| compound | space group | system | theory | remark | result | experiment |
|---|---|---|---|---|---|---|
| Lu2CCl2 | R-3m | - | r²SCAN+rVV10 | - | cell volume per atom 20.0 Å3/atom | - |
| Pb2TeS | R-3m | - | r²SCAN | - | high-frequency dielectric constant ε∞ (r2SCAN) 18.32 | - |
| Fe2Co | Cmcm | - | r²SCAN | - | crystallographic density Dx 8.22 g/cc; signed distance to the hull of all other phases (positive above) 0 meV per atom; atomisation energy per atom 4.85 eV/atom; DOS at EF 0.35 per eV per atom | - |
| spinel LiAl5O8 | - | - | a search for hops corrected in HSE06 (with a learned potential, which alone relaxed some or all structures) | - | lowest barrier to long-range interstitial Cu migration with the HSE06 hybrid functional 1.253 eV | - |
| LiAlTeSe | Cc | (010) facet | r²SCAN+rVV10 | - | semilocal electron affinity χ = E_vac − EC 3.27 eV; E_vac − E_VBM (semilocal DFT) 6.02 eV | - |
| anti-bixbyite trimagnesium dinitride | - | O substitutional on N (O(N)) | a hydrogen-like model (on r²SCAN's band mass) | a hydrogen-like estimate | deepest defect level from the nearest band edge (HSE06) 0.03 eV; dopant donor level below the CBM (HSE06) 0.03 eV | - |
| Zr3As | P4_2/n | (001) facet | r²SCAN+rVV10 | - | surface energy 1.98 J m-2 | - |
| NiRhAs | Pnma | (112) facet, non-spin-polarized | r²SCAN | - | WF 4.86 eV | - |
| Cu7RuV8O32 | P1 | - | HSE06+D3 | - | crystallographic density Dx 4.84 g/cc; signed distance to the hull of all other phases (positive above) 160 meV per atom | - |
| Cu2GaBO4 | I-4 | (101) surface | r²SCAN | - | surface energy 0.68 J m-2 | - |
| Co3CdN | Pm-3m | neutral N vacancy (V(N)), nitrogen-rich environment | r²SCAN | - | E_form 1.63 eV | - |
| CaPtO3 | Cmcm | (130) facet | r²SCAN | - | surface energy 1.44 J m-2 | - |
| Zr4CoPd | I422 | (110) facet | r²SCAN | - | surface energy 1.82 J m-2 | - |
| CuAlSeS | I212121 | (110) surface | HSE06, as a correction to r²SCAN+rVV10 | - | IP_HSE06 6.19 eV; HSE06 electron affinity 3.43 eV | - |
| Sr2ScNbO6 | P21/c | (11-3) surface | r²SCAN | - | surface energy 1.35 J m-2 | - |
| CaZrMn4Si4 | P4/mmm | - | r²SCAN | - | average energy of a set of vacancies 2.21 eV | - |
| Ag2Cr3TaS8 | R-3m | - | r²SCAN | - | ΔEf -0.89 eV/atom | - |
| Cu12RuO4(PO4)3 | Cm | - | r²SCAN | - | cell volume per atom 11.4 Å3/atom | - |
| Ca3Pd6Bi5 | Immm | (123) facet | r²SCAN | - | WF 3.92 eV | - |
| MgTi3N4 | Pm-3m | (100) facet | the study of adsorption in HSE06 (starting from r²SCAN's structures) | on one of two sides that nearly tie | Ead of O using HSE06 -0.019 eV | - |
| GeSeS | P21/c | - | DD-r²SCANH with spin-orbit coupling | - | calculated Eg 3.00 eV | - |
| Bi7MnV8O32 | P1 | - | HSE06 | - | calculated Eg 3.18 eV | - |
| TaCoB | Pmmn | - | r²SCAN+rVV10 | - | largest local moment 1.14 μB; Js 0.00 T; absolute spin polarisation at the Fermi level 0.00 %; energy of the lowest non-ferromagnetic order relative to the ferromagnetic state -22 meV per magnetic atom | - |
| La2Pd2In | P4/mbm | - | r²SCAN+rVV10 | - | bulk modulus B0 79 GPa | bulk modulus = 48 GPa (linear compressibilities under hydrostatic pressure) |
| CaY2Te4 | P2/m | - | r²SCANh | - | net spin moment 0.00 Bohr magnetons per atom | - |
| MgHg2CdSe4 | I-42m | - | HSE06 | - | calculated Eg 1.13 eV | - |
| akimotoite (MgSiO3) | R-3 | - | HSE06 | - | calculated Eg 8.19 eV | MgSiO3 (enstatite, Pbca): band gap = 8.8 eV (300 K, normal-incidence specular reflectance) |
| MgRhIn4 | I4/mcm | - | r²SCAN+rVV10 | - | bulk modulus B0 75 GPa | - |
| Ca2VN3 | C2/c | - | r²SCAN | - | ΔEf -1.41 eV/atom | - |
| L10 FeNi | P4/mmm | (101) surface | r²SCAN | - | adsorption energy E_ads of O at the r2SCAN level -0.742 eV | - |
| K2Cd3SnP4 | Cm | - | the study of doping limits (r²SCAN, against HSE06's band edges) | - | n-type doping limit (E_CBM − EF) -0.54 eV; VBM-referenced Fermi energy at the hole-doping limit 0.07 eV | - |
| Zr5N6 | P6_3/mcm | - | r²SCAN | - | net spin moment 0.00 Bohr magnetons per atom | - |